Calculated properties

With HISS, we obtain for cubic AsSe [Fm3̄m] a mean atomic volume of 20.8 Å3/atom. Experiment gives AsSe (P21/c) a volume of 26.63 Å³/atom (diffraction).
Calculations on Al5N2AsSb2 [Imm2] with GGA-PBEsol yield a N(E) within ~0.4 eV of EF of 0.218 states/eV per atom.